Computed values

Within mBJ, ordered Sc₀.₄Ga₀.₄Al₀.₂N (C2/m, #12) (using the Sc₂In₂AlN₅ cell parameters) is found to have an average electron effective mass of 0.68 m_e.
Within PBE, InCo3BiS2 (R-3m) (+1.5% biaxial strain in the (0001) plane) is found to have a calculated band-gap energy of 0.0 eV.
ordered MnGa₀.₇₅Al₀.₂₅ (Pmmm, #47) was studied in MACE-MPA-0 (machine-learned potential), where its G_Hill equals 59.70 GPa and its E_VRH equals 155.3 GPa.
hexagonal WC (P-6m2) (at 8 GPa) was studied in PET-MAD-S 1.6 (machine-learned potential), where its V/N equals 10 A^3/atom. As measured, WC (P-6m2) at ambient pressure has a volume of 10.32 Å³/atom (diffraction).
Within LDA, ordered YSc₀.₅Ga₀.₅N₂ (P4mm, #99) (using the Y₂ScInN₄ cell parameters) is found to have an average electron effective mass of 0.20 m_e.
FeCo₂ intermetallic (C2/m, #12) was studied in PET-OMat-S (machine-learned potential), where its ΔE_f equals 0.0 eV atom⁻¹.
CdIn₂Te₄ (cadmium indium telluride) (Ama2, #40) was studied in rSCAN (remark: doubtful: it includes the strain energy of another functional's geometry), where its ΔE_f equals -0.5 eV atom⁻¹.
indium gallium aluminum arsenide (InGaAlAs₃) (P6₃mc, #186) was studied in r2SCAN, where its average electron effective mass equals 0.06 m_e.